{"formula": "tetragonal HfO2", "xc": "PBEsol", "volume [Å3/atom]": 11, "experiment": "HfO2 (P21/c): volume 11.53 Å³/atom (diffraction)"}